DFT results

Compound; Symmetry; Theory; Volume [Å³ per atom]; lab value
corundum-type V2O3; R-3c; PET-OMat-S (machine-learned potential); 10.7; volume = 9.88 Å³/atom (diffraction)